rVV10 predicts that Fe2Ge3 in No. 116 has a mean atomic volume of 14 Å³/atom.

vdW-DF3-opt2 gives orthorhombic Ruddlesden–Popper La4310 in No. 64 a mean atomic volume of 12 Å³/atom. As measured, it has a volume of 12.16 Å³/atom (diffraction).

rVV10 gives InNbO4 in P2/c a mean atomic volume of 13 Å³/atom. In the lab, InNbO4 (P2/c) shows a volume of 11.96 Å³/atom (diffraction).

HSE06 predicts that diyttrium carbide electride in No. 166 has a mean atomic volume of 23 Å³/atom. In experiments on Y2C (R-3m), the volume is 22.71 Å³/atom (diffraction).

PBE+U predicts that monazite-type strontium chromate has a mean atomic volume of 15 Å³/atom. When it is measured, the volume is 14.26 Å³/atom (diffraction).

vdW-DF3-opt2 predicts that Na2Ti2Sb2O in No. 139 has a mean atomic volume of 20 Å³/atom. In the lab, it shows a volume of 20.40 Å³/atom (diffraction).

PBE0 predicts that β-triniobium octabromide has a mean atomic volume of 29 Å³/atom. Experiment gives Nb3Br8 (R-3m) a volume of 25.64 Å³/atom (diffraction).

r²SCAN+D3 gives B2 YRh in Pm-3m a mean atomic volume of 20 Å³/atom. Experiment gives YRh (Pm-3m) a volume of 19.77 Å³/atom (diffraction).

PBEsol predicts that CsCdAuS2 in Cmme has a mean atomic volume of 27 Å³/atom. As measured, it has a volume of 27.93 Å³/atom (diffraction).

BLYP predicts that NaCl-type potassium bromide has a mean atomic volume of 40 Å³/atom. Measurements on KBr (Fm-3m) find a volume of 35.69 Å³/atom (diffraction).

PBE predicts that BiVO2(SeO3)2 in No. 14 (remark: it relaxed far from the starting structure) has a mean atomic volume of 15 Å³/atom. In experiments on it, the volume is 13.71 Å³/atom (293 K, diffraction).

PBE+D3 predicts that barium nickel fluoride in No. 36 has a mean atomic volume of 15 Å³/atom. When it is measured, the volume is 14.59 Å³/atom (296 K, diffraction).

RPBE predicts that Ag6Mo10O33 in No. 2 (remark: it relaxed far from the starting structure) has a mean atomic volume of 21 Å³/atom. Experimentally, Ag6Mo10O33 (P-1) has a volume of 13.71 Å³/atom (diffraction).

PET-OMat (a learned potential that was trained on PBE), at its own relaxed structure and not DFT's gives magnesium plumbide in No. 225 a mean atomic volume of 28 Å³/atom. When it is measured, the volume is 26.38 Å³/atom (293 K, diffraction).

PBE predicts that W in Im-3m has a mean atomic volume of 16 Å³/atom. In experiments on it, the volume is 15.85 Å³/atom (298 K, diffraction).

optB88-vdW gives Li2ZnSnSe4 in No. 7 a mean atomic volume of 25 Å³/atom. In the lab, it shows a volume of 24.45 Å³/atom (296 K, diffraction).

PBE predicts that RbY(TeO3)2 in No. 62 has a mean atomic volume of 19 Å³/atom. Measurements on it find a volume of 17.90 Å³/atom (298 K, diffraction).

revPBE+D3 predicts that ZrIr in Pm-3m has a mean atomic volume of 17 Å³/atom. Experiment gives it a volume of 18.26 Å³/atom (diffraction).

revPBE+D3 predicts that C12A7 in No. 82 has a mean atomic volume of 15 Å³/atom.

revTPSS predicts that D03 triiron aluminide has a mean atomic volume of 11 Å³/atom.

LAK predicts that KTO in No. 221 has a mean atomic volume of 13 Å³/atom. Experimentally, it has a volume of 12.69 Å³/atom (298 K, diffraction).

rev-vdW-DF2 predicts that Pb4Ga4GeS12 in No. 114 has a mean atomic volume of 24 Å³/atom. In the lab, it shows a volume of 23.43 Å³/atom (293 K, diffraction).

HSE06+D3 gives pyrite-type silicon diphosphide in No. 205 a mean atomic volume of 15 Å³/atom. Experiment gives it a volume of 15.36 Å³/atom (diffraction).

SCAN gives aluminium chloride in No. 12 a mean atomic volume of 23 Å³/atom. Experimentally, it has a volume of 22.09 Å³/atom (diffraction).

MS2 predicts that orthoferrosilite (ferrous metasilicate) has a mean atomic volume of 11 Å³/atom. Experiment gives FeSiO3 (Pbca) a volume of 10.94 Å³/atom (297 K, diffraction).

r²SCAN gives perite (PbBiO2Cl) a mean atomic volume of 20 Å³/atom. Measurements on it find a volume of 19.49 Å³/atom (diffraction).

LDA gives Mg48Si34O85(OH)62 in No. 6 a mean atomic volume of 10 Å³/atom.

revPBE gives zinc-blende BP in F-43m a mean atomic volume of 12 Å³/atom. In the lab, BP (F-43m) shows a volume of 11.68 Å³/atom (diffraction).

HSE06 predicts that linnaeite (tricobalt tetrasulfide) has a mean atomic volume of 16 Å³/atom. Experimentally, Co3S4 (Fd-3m) has a volume of 14.91 Å³/atom (diffraction).

PBEsol gives NaLiHSiB3O8 in No. 14 a mean atomic volume of 10 Å³/atom. In the lab, it shows a volume of 9.90 Å³/atom (298 K, diffraction).

PET-MAD (a learned potential that was trained on r²SCAN), at its own relaxed structure and not DFT's predicts that β-magnesium silicide has a mean atomic volume of 21 Å³/atom. Measurements on it find a volume of 21.34 Å³/atom (diffraction).

vdW-DF3-opt2 gives PbO-type iron(II) telluride a mean atomic volume of 21 Å³/atom. Measurements on FeTe (P63/mmc) find a volume of 17.67 Å³/atom (diffraction).